First-principles data

PbB2SnO6 in R-3, #148 by r²SCAN → me* 0.52 m_0
Ca2YAgSe4 in P2/m, #10 by MS0 → harmonic average of the effective mass of holes over crystal directions 0.588 m_0
KRbMg2Bi2 in P4mm by r²SCAN → lowest zone-center optical phonon frequency (negative if imaginary) 55.30 1/cm, directionally averaged lattice thermal conductivity κL at 300 K 2.357 W m⁻¹ K⁻¹, κL perpendicular to c at 300 K 3.107 W m⁻¹ K⁻¹, lattice contribution to the c-axis thermal conductivity at 300 K 0.856 W m⁻¹ K⁻¹, κl,avg (300 K, no isotope scattering) 2.393 W m⁻¹ K⁻¹
ordered CsSnP0.5Sb0.5 in P3m1, #156 by optB86b-vdW → harmonic average of the effective mass of holes over crystal directions 0.366 m_0
LiNb3O8 (lithium triniobate) in Cm, #8 by optB86b-vdW (remark: doubtful: it includes the strain energy of another functional's geometry) → formation energy -2.63 eV atom⁻¹
WMoTaC3 in P-6, #174 by LDA → density of states within about 0.2 eV of the Fermi energy 0.397 states/eV per atom
Y4AsS3 in I4/mmm by PET-MAD-S 1.6 (machine-learned potential) → lowest zone-center optical phonon frequency (negative if imaginary) 76.42 1/cm
Al2SiS in I-42d, #122 by PBEsol → me* 0.32 m_0
Mn2FeSn in F-43m by HSE06 → formation energy 0.17 eV atom⁻¹
Cs2Ga2As2O in C2/m, #12 by HSE06 → shortest Ga–neighbor distance in the first coordination shell 1.872 Å, longest Ga bond length in the first coordination shell 1.872 Å
MgAu2SiSSe3 in Cm, #8 by r²SCAN → lowest zone-center optical phonon frequency (negative if imaginary) -34.86 1/cm
Zr5Al in Cmmm, on the lattice of Zr5In by r²SCAN → lowest zone-center optical phonon frequency (negative if imaginary) 96.82 1/cm
ZnAl2Se4 (zinc aluminum selenide) in P-42m, #111 by SevenNet-l3i5 (machine-learned potential) → atomic volume 24.6 Å3/atom; vs experiment: ZnAl2Se4 (I-4): volume = 23.58 Å³/atom (diffraction)
delafossite CuAlO2 in R-3m, +2% uniaxial strain along [0001] by r²SCAN → atomic volume 10.0 Å3/atom; vs experiment: unstrained CuAlO2 (R-3m): volume = 10.04 Å³/atom (diffraction)
ZnSiS3 in R-3, #148 by PBEsol+D3(BJ) → calculated bandgap energy 1.09 eV
CaCdCu4O6 in Pmm2, #25, biaxial ε∥ = +3%, (100) plane by HSE06 → atomic volume 12.7 Å3/atom
Cu2CdSnS2Se2 in C2, #5 by MACE-MPA-0 (machine-learned potential) → atomic volume 23.5 Å3/atom
Sc3Pd2Au in P4/mmm, on the lattice of Sc3Pd2Cu by HSE03 → density of states within about 0.2 eV of the Fermi energy 0.524 states/eV per atom
LaCuO3 in Ama2, #40 by SevenNet-l3i5 (machine-learned potential) → Hill-averaged shear modulus GH 42.95 GPa, Hill-averaged Young's modulus 114.2 GPa, Poisson's ratio (Hill) 0.330, longitudinal sound speed in the polycrystalline material 5.368 km s⁻¹, polycrystalline transverse sound velocity 2.704 km s⁻¹, Debye temperature ΘD from the average sound velocity 373.1 K
K4BeAs2 in R-3m, #166 by PBEsol → calculated lowest direct band-gap energy E_dir 0.957 eV
ordered ZnS0.25Se0.25Te0.5 in Amm2, #38 by r2SCAN+SOC → me* 0.15 m_0
MoSi2-type Ti2Pd, uniaxial strain ∥ [100]: -0.75% by r²SCAN → lowest zone-center optical phonon frequency (negative if imaginary) 151.9 1/cm
Li2O (dilithium oxide) in Fm-3m, #225 by HSE06 → calculated lowest direct band-gap energy E_dir 7.193 eV
Li4CuNBrCl in Imm2, #44, biaxial ε∥ = -0.5%, (010) plane by GW (G0W0@r2SCAN) → calculated lowest direct band-gap energy E_dir 2.078 eV
Hf2TiSe3Te3 in P3m1, #156, P = 1 GPa by TM → density of states within about 0.2 eV of the Fermi energy 0.275 states/eV per atom
wolframite-type indium orthovanadate, biaxial ε∥ = +3%, (001) plane by PBEsol → lowest zone-center optical phonon frequency (negative if imaginary) 81.96 1/cm, mean high-frequency relative permittivity 6.844, directionally averaged long-wavelength refractive index 2.616
Zr2FeGe in P21/m, #11 by r²SCAN → atomic volume 17.8 Å3/atom
In5NP4 in R3m, #160, uniaxial strain ∥ [0001]: +3% by SevenNet-0 (machine-learned potential) → atomic volume 24.4 Å3/atom
KNaN2Cl in C2/m, #12 by r²SCAN → atomic volume 20.0 Å3/atom
ZrSi2 (zirconium disilicide) in Cmcm, #63, P = 9 GPa by PBEsol → density of states within about 0.2 eV of the Fermi energy 0.194 states/eV per atom
LiSr2AgAs2 in P-6m2 by MACE-MPA-0 (machine-learned potential) → c44 28.80 GPa, Poisson's ratio (Hill) 0.234, longitudinal sound speed in the polycrystalline material 4.186 km s⁻¹, polycrystalline transverse sound velocity 2.466 km s⁻¹, Debye temperature ΘD from the average sound velocity 279.8 K
Al4N2PSb in Cm, #8 by LDA (remark: doubtful: it includes the strain energy of another functional's geometry) → formation energy -0.59 eV atom⁻¹